* manganese aluminium boride MAB phase: DFT-r2SCAN density 5.908 g/cm³, mean distance to the nearest neighbour 1.994 Å, lattice constant a 2.868 Å, lattice constant b 11.04 Å, lattice constant c 2.813 Å, mean distance from the Al site to its 2 nearest neighbours 2.267 Å [experiment: a = 2.921, b = 11.071, c = 2.897 Å (single crystal, 296 K, single-crystal X-ray diffraction, on the paper's own axes)]
* Ca3 N1 Sb1 (space group P6₃/mmc, hexagonal): DFT-PBEsol (remark: doubtful) mean electronic relative permittivity 10.00, long-wavelength refractive index (mean over directions) 3.163
* Br6 Ga2 Pb1 (space group R3, rhombohedral), -1.5% (0001) biaxial strain: mTASK calculated band gap 4.22 eV
* Ag1 Cl6 Cu1 (space group P312, trigonal): DFT (LDA) energy of formation -0.46 eV per atom
* Ga2 N7 Sc2 Y3 (space group I4/mmm, tetragonal), keeping the Y₃Sc₂In₂N₇ lattice: DFT-HSE06 calculated band gap 1.14 eV
* C1 In2 S1 (space group I4̄2d, tetragonal): WC energy of formation 0.14 eV per atom
* Al1 N3 Sc2 (space group P3̄m1, trigonal), +1.6% (0001) biaxial strain: sX-LDA calculated band gap 1.20 eV
* Br4 Cs1 K1 Pd1 (space group I4̄m2, tetragonal): r²SCAN-L energy of formation -1.40 eV per atom
* Ge5 S1 Se2 Te2 (space group Cm, monoclinic): PET-MAD-S 1.6 (machine-learned potential) shear modulus (Hill average) 21.07 GPa, Young's modulus (Hill average) 51.14 GPa, Poisson's ratio (Hill average) 0.213, longitudinal speed of sound in a polycrystal 3.283 km/s, transverse speed of sound in a polycrystal 1.982 km/s, elastic Debye temperature 223.0 K
* ScIr2In (space group Fm-3m): TPSS density of states within about 0.2 eV of the Fermi level 0.205 states/eV per atom, mean Fermi velocity 4.151 10⁵ m/s
* zinc tin diarsenide (space group R3m, rhombohedral): DFT-r2SCAN volume 25.3 Å³ per atom [experiment: ZnSnAs2 (I-42d): volume = 25.04 Å³/atom (diffraction)]
* Cd3Sn3BiAs2Sb3 (space group Cm): DFT-PBEsol bulk modulus 42 GPa
* Ag1 Sn1 Y1 (space group P6̄m2, hexagonal): DFT-r2SCAN resistivity times mean free path, ρλ (along c) 127.9 10⁻¹⁶ Ω m²
* Ta2 V2 W3 (space group R3̄m, rhombohedral): DFT (LDA) volume 15.1 Å³ per atom
* Ag3 Se2 Ta1 Te2 (space group Cmm2, orthorhombic): DFT-PBEsol transverse speed of sound in a polycrystal 1.363 km/s, elastic Debye temperature 146.0 K
* Ru1 Zr5 (space group Cmmm, orthorhombic): HISS density of states within about 0.2 eV of the Fermi level 0.595 states/eV per atom
* Ge2 S3 Se1 Sn2 (space group Cm, monoclinic): DFT-r2SCAN (remark: doubtful: it relaxed to a cell whose proportions differ from the given one's by over 8%) energy of formation -0.29 eV per atom
* CsCl-type AlRu: revTPSS density of states within about 0.4 eV of the Fermi level 0.763 states/eV per atom
* GaAl3P2Bi2 (space group R3m), -1.5% biaxial strain in the (0001) plane: HSE03 energy relative to the unstrained cell 4.901 meV/atom, mean in-plane stress, positive in tension -2.018 GPa
* triclinic CaGe₂O₅: DFT-r2SCAN (remark: without LO-TO splitting) top optical phonon 876 cm⁻¹
* Ir1 Rh1 Si2 Zn4 (space group P6̄m2, hexagonal): PET-OMAD-S (machine-learned potential) bulk modulus 150 GPa
* Bi2 In1 O8 Tl1 (space group C2/m, monoclinic): BEEF-vdW highest zone-centre vibration of the computed cell 613.0 cm⁻¹
* Ba5 Sr1 Zn2 (space group I4/mmm, tetragonal): BEEF-vdW density of states within about 0.4 eV of the Fermi level 1.265 states/eV per atom, energy of mixing from Sr3Zn and Ba3Zn in the P4/mmm structure -4.143 meV/atom
* Mg1 Se2 Zn1 (space group R3m, rhombohedral), (0001) biaxial strain, ε∥ = +3%, ε⊥ = 0: PET-OMat-S (machine-learned potential) energy relative to the unstrained cell 15.43 meV/atom, mean in-plane stress, positive in tension 3.050 GPa